DFT results

AM05 gives KBiTiO$_4$ [P4/nmm] a lowest zone-center optical phonon frequency (negative if imaginary) of -141.9 cm-1.

PBEsol gives hcp Tl an electronic density of states near the Fermi level (within about 0.2 eV) of 0.409 states/eV per atom, a Voigt–Reuss–Hill shear modulus of 6.30 GPa, a Hill Young's modulus E$_H$ of 17.85 GPa, a C11 of 39.80 GPa, a C12 of 34.13 GPa and a C13 of 30.06 GPa. Experiment gives it a shear modulus of 2.8 GPa (hexagonal), a Young's modulus of 7.94 GPa (polycrystal, 298 K), a C11 of 41.9 GPa (hexagonal, single crystal, 298 K), a C12 of 35.4 GPa (single crystal, 300 K, ultrasonic pulse-echo) and a C13 of 29 GPa (single crystal, 300 K, ultrasonic pulse-echo).

PBEsol gives Al$_2$InN$_3$ [I4/mmm] (using the Sc$_2$InN$_3$ cell parameters) a lowest zone-center optical phonon frequency (negative if imaginary) of -220.0 cm-1.

PBE+U gives Fe$_6$NbPb$_4$O$_{16}$ [C2] a cell volume per atom of 18.9 Å³/atom.

PBEsol gives CuZr [Cm] (under biaxial strain of +3% in the (010) plane) a d$_{max}$ from Zr to its first coordination shell of 3.370 angstrom and a strain along the (010) plane normal of -3.091 %.

SevenNet-0 (machine-learned potential) predicts that tausonite (SrTiO$_3$) (ε = +2.4% along [111], all other strain components zero) has a strain energy per atom of 6.325 meV/atom and a σ$_{uniaxial}$ (tensile > 0) of 6.773 GPa.

SevenNet-l3i5 (machine-learned potential) predicts that AgCrTe$_2$ [R3m] (biaxially strained by +3% in the (0001) plane, cell otherwise fixed) (remark: without LO-TO splitting) has a maximum zone-center phonon frequency (no LO-TO splitting) of 183 cm-1.

PBEsol gives Pb$_3$Zn$_3$S$_5$Se [P3m1] an electron band mass of 1.10 m_e.

PBE gives VTiGe$_2$ [Cmmm] a cell volume per atom of 15.4 Å³/atom.

PET-MAD-S 1.6+D3(BJ) (machine-learned potential) predicts that In$_3$GaSe$_3$S [P3m1] has a C44 of 10.03 GPa and an isotropic Poisson ratio (VRH) of 0.268.

r2SCAN predicts that CuS [P6$_3$mc] has a theoretical E$_g$ of 0.00 eV.

PBEsol gives ScCu2GaO4 [P-3m1] a formation energy from the elements of -1.90 eV atom⁻¹.

r2SCAN predicts that ScGaO3 [R32] has a cell volume per atom of 10.7 Å³/atom.

PBEsol gives WNb$_2$VO$_8$ [Pmmm] a net magnetization of 0.19 μB per atom.

PBE gives PdNiSi$_2$ [Pmn2$_1$] (under biaxial strain of -0.5% in the (100) plane) a d$_{max}$ from Si to its first coordination shell of 2.720 angstrom and a strain along the (100) plane normal of 0.719 %.

rev-vdW-DF2 predicts that Hf$_2$Ta$_2$TiSe$_{10}$ [P3m1] has a theoretical E$_g$ of 0.00 eV.